First-principles data

Within PBE, an aluminum-for-silicon substitution (Al_Si) (site 2 of 4) in monoclinic O2Si in C2 (12.5% Al-doped) is found to have an a of 7.749 Å, a b lattice parameter of 12.21 Å, a unit-cell parameter c of 4.994 Å, an average of the 4 shortest interatomic distances from the doping site of 1.744 Å and an atomic volume change ΔΩ/Ω_0 of 2.756 %. An ultrathin sheet of rhombohedral BN (4 monolayers) was studied in LDA, where its computed direct band gap equals 4.122 eV. In the lab, BN (hexagonal (h-BN), P63/mmc) shows a smallest direct gap of 6.45 eV (film, doped, 300 K, photocurrent excitation spectroscopy).